When B4 zinc oxide is calculated with SCAN+rVV10, the cell volume per atom is 12 Å^3/atom. Experimentally, ZnO (P63mc) has a volume of 11.90 Å³/atom (298 K, diffraction).